Computed values

r2SCAN+D3(BJ) predicts that a sheet of SnPtS2Se2 in P2/m (3 layers) has a calculated band gap of 1.19 eV.
Measurements on SnS2 (P-3m1) find a formation enthalpy of -0.53 eV/atom (298 K). optB88-vdW predicts that 2H-SnS2 in P-3m1 (remark: doubtful: it includes the strain energy of another functional's geometry) has a formation energy of -0.53 eV/atom.
DFT (PBEsol) predicts that Pd2BiSb (11-20) in P-6m2 (10.5 Å film) has a density of states within about 0.2 eV of the Fermi level of 0.529 states/eV per atom.
r2SCAN meta-GGA gives BaCo2As2 (101) in I4/mmm (3.7 Å film) (remark: doubtful) a work function of 4.05 eV.
DFT (PBE) predicts that Pt2Mo-type VNi2 (010) (8.8 Å film) (remark: doubtful: it includes the strain energy of another functional's geometry) has a surface energy of 2.82 J/m2.
DFT (PBE) predicts that SiGe7 in P-43m has a volume of 23.5 Å³/atom.
When YNbO4 (C2/c) is measured, a = 7.645, b = 10.999, c = 5.317 Å (structure refinement by Weitzel & Schröcke, on the paper's own axes). r2SCAN meta-GGA predicts that fergusonite YNbO4 in C2/c has a lattice constant a of 7.084 Å, a lattice constant b of 10.98 Å and a lattice constant c of 5.093 Å.
In experiments on BaSnO3 (Pm-3m), the volume is 13.87 Å³/atom (diffraction). DFT (PBEsol) gives cubic BaSnO3 a volume of 14.0 Å³/atom.